Computed values

Calculations on SnGeSi in P3m1 (-2% equibiaxial strain in (0001)) with hybrid DFT (HSE06) (remark: without LO-TO splitting) yield a top zone-centre optical mode of 469 1/cm.

Calculations on WPt2Cu in P4/mmm (-0.75% biaxial strain in the (100) plane) with hybrid DFT (HSE06) (remark: without LO-TO splitting) yield a top zone-centre optical mode of 221 1/cm.

With DFT (r2SCAN), we obtain for CdZn3Se4 in R3m (remark: without LO-TO splitting) a top zone-centre optical mode of 236 1/cm.

Calculations on HfTi2S6 in P-31m (-0.5% equibiaxial strain in (0001)) with vdW-DF-cx (remark: without LO-TO splitting) yield a top zone-centre optical mode of 352 1/cm.

Calculations on In4GaP3Sb2 in Imm2 with DFT (PBEsol) (remark: without LO-TO splitting) yield a top zone-centre optical mode of 306 1/cm.

Calculations on Rh2PdAl in P4/mmm (on the lattice of Rh2CuAl) with hybrid DFT (HSE06) (remark: without LO-TO splitting) yield a top zone-centre optical mode of 314 1/cm.

With DFT (r2SCAN), we obtain for HfZrO4 in Cmmm (at 6 GPa) (remark: without LO-TO splitting) a top zone-centre optical mode of 827 1/cm.

Experiment gives unstrained ZnO (P63mc) a highest zone-centre phonon of 551.7 cm⁻¹ (single crystal, 10 K, inelastic neutron scattering). With HISS, we obtain for wurtzite ZnO in P63mc (-1% uniaxial strain along [1-100]) (remark: without LO-TO splitting) a top zone-centre optical mode of 579 1/cm.

With hybrid DFT (HSE06), we obtain for Zr2GaBi3 in P-4m2 (remark: without LO-TO splitting) a top zone-centre optical mode of 178 1/cm.

Calculations on Ga4B2As3Sb3 in P3m1 with MACE-MPA-0 (machine-learned potential) (remark: without LO-TO splitting) yield a top zone-centre optical mode of 438 1/cm.

Calculations on Li2InGaO4 in I-4 with DFT (PBEsol) (remark: without LO-TO splitting) yield a top zone-centre optical mode of 640 1/cm.

Calculations on CsScHgBr6 in P312 (at 1 gigapascals) with DFT (r2SCAN) (remark: without LO-TO splitting) yield a top zone-centre optical mode of 251 1/cm.